Simulation summary

| Crystal | Space group | System | Functional | Calculated direct band gap [eV] | expt. |
|---|---|---|---|---|---|
| PbGeSSe | Pmc21 | -1.5% biaxial strain in the (010) plane | HSE06@PBE | 1.408 | - |
| Sc3Si2N3O4 | I-4m2 | at 5 GPa | r²SCAN | 2.653 | - |
| cubic zirconium dioxide | - | - | r²SCAN | 4.274 | ZrO2 (monoclinic, P21/c): smallest direct gap 5.3 eV (electron energy loss spectroscopy) |
| orthorhombic zinc silicon nitride | Pna21 | - | PBE+D3 | 3.494 | - |